DFT results

- Si2STeSe2 in Cm: HSE06+D3(BJ) (remark: without LO-TO splitting) highest Γ-point phonon frequency 562 cm^-1
- ScZr₂PdCu₂Al₃ in Amm2: PBEsol (remark: without LO-TO splitting) highest Γ-point phonon frequency 348 cm^-1
- In₂O₃ in R3̄, +1.5% shear strain between [11-20] and [1-100]: r2SCAN (remark: without LO-TO splitting) highest Γ-point phonon frequency 611 cm^-1; vs measured: unstrained In2O3 (cubic bixbyite, Ia-3): highest zone-centre phonon 636.2 cm⁻¹ (single crystal, 10 K, Raman spectroscopy)
- NbNi6Al in P-6m2: PBEsol (remark: without LO-TO splitting) highest Γ-point phonon frequency 320 cm^-1
- Ag₂SnSTe₂ in P3m1: r2SCAN (remark: without LO-TO splitting) highest Γ-point phonon frequency 197 cm^-1
- ordered Sn₀.₄Si₀.₁Ge₀.₅ in R3m: PBEsol (remark: without LO-TO splitting) highest Γ-point phonon frequency 355 cm^-1
- IrNi₅ in Cmmm, -2.25% biaxial strain in the (010) plane: PBEsol (remark: without LO-TO splitting) highest Γ-point phonon frequency 300 cm^-1
- BaSi2 in P4332, +2% biaxial strain in the (111) plane: SG4 (remark: without LO-TO splitting) highest Γ-point phonon frequency 368 cm^-1; vs measured: BaSi2 (orthorhombic, Pnma): highest zone-centre phonon 486 cm⁻¹ (film, Raman microscopy)
- Ti₃Mg₂ in R3̄m, -2.4% biaxial strain in the (0001) plane: PBEsol (remark: without LO-TO splitting) highest Γ-point phonon frequency 319 cm^-1
- TiSe in P6̄m2: HSE06 (remark: without LO-TO splitting) highest Γ-point phonon frequency 300 cm^-1
- Ca5NbO6 in C2/m, +1.2% uniaxial strain along [100]: PBEsol (remark: without LO-TO splitting) highest Γ-point phonon frequency 431 cm^-1
- Hf₄AuSnN₂ in P6̄m2: PBEsol (remark: without LO-TO splitting) highest Γ-point phonon frequency 520 cm^-1
- Hf₂ZrCN₂ in P3m1: SevenNet-l3i5 (machine-learned potential) (remark: without LO-TO splitting) highest Γ-point phonon frequency 544 cm^-1
- ZrS₃ in P2₁/m, +0.75% uniaxial strain along [100]: r2SCAN+D3(BJ) (remark: without LO-TO splitting) highest Γ-point phonon frequency 543 cm^-1; vs measured: unstrained ZrS3 (monoclinic ZrS3 type, P21/m): highest zone-centre phonon 527 cm⁻¹ (Raman spectroscopy)
- ordered Hg₀.₂₅Zn₀.₇₅Te in R3m: r2SCAN (remark: without LO-TO splitting) highest Γ-point phonon frequency 191 cm^-1
- TiCu₃In₄ in P4/mmm: PBEsol (remark: without LO-TO splitting) highest Γ-point phonon frequency 230 cm^-1
- ordered Ga₀.₅Al₀.₅P in R3̄m, +1% biaxial strain in the (0001) plane: PET-OMAD-S (machine-learned potential) (remark: without LO-TO splitting) highest Γ-point phonon frequency 444 cm^-1
- W₂GaC in R3m, +2.4% biaxial strain in the (0001) plane, other dimensions held: HSE06 (remark: without LO-TO splitting) highest Γ-point phonon frequency 632 cm^-1
- NS in P2₁/c, at 1.5 GPa: PBEsol+D4 (remark: without LO-TO splitting) highest Γ-point phonon frequency 942 cm^-1
- AgCu in Pm3̄m: vdW-DF-cx (remark: without LO-TO splitting) highest Γ-point phonon frequency 194 cm^-1
- B2AsN in P-4m2, +1.5% biaxial strain in the (001) plane: SG4 (remark: without LO-TO splitting) highest Γ-point phonon frequency 820 cm^-1
- Nb₅Ga in Cmmm: r2SCAN (remark: without LO-TO splitting) highest Γ-point phonon frequency 241 cm^-1
- ordered Ba₀.₂₅Sr₀.₅Ca₀.₂₅Te in P2/m: rev-vdW-DF2 (remark: without LO-TO splitting) highest Γ-point phonon frequency 171 cm^-1
- Ga₃Al₄N₇ in R3m: r2SCAN (remark: without LO-TO splitting) highest Γ-point phonon frequency 857 cm^-1
- YHf₂N₃ in P3̄m1: PBEsol (remark: without LO-TO splitting) highest Γ-point phonon frequency 534 cm^-1
- CsAcSe₂ in P6₃/mmc, +0.8% biaxial strain in the (11-20) plane: r2SCAN (remark: without LO-TO splitting) highest Γ-point phonon frequency 167 cm^-1
- hexagonal FeGe in P6/mmm, -3.6% uniaxial strain along [1-100], other dimensions held: PET-OMat-S (machine-learned potential) (remark: without LO-TO splitting) highest Γ-point phonon frequency 349 cm^-1; vs measured: unstrained FeGe (cubic B20, P213): highest zone-centre phonon 290 cm⁻¹ (single crystal, far-infrared reflectivity)
- TiNbP₂ in P3̄m1: SOGGA (remark: without LO-TO splitting) highest Γ-point phonon frequency 400 cm^-1
- ZrV₂B₂ in I4/mmm: PBEsol (remark: without LO-TO splitting) highest Γ-point phonon frequency 742 cm^-1
- Ti₂W in C2/m: EAM (force field) (remark: without LO-TO splitting) highest Γ-point phonon frequency 317 cm^-1
- Zn₃MoO₆ in R3, +2% biaxial strain in the (0001) plane, other dimensions held: PBEsol (remark: without LO-TO splitting) highest Γ-point phonon frequency 808 cm^-1
- Sr₂Bi₂O₇ in Imma, +0.5% biaxial strain in the (010) plane: r2SCAN (remark: without LO-TO splitting) highest Γ-point phonon frequency 674 cm^-1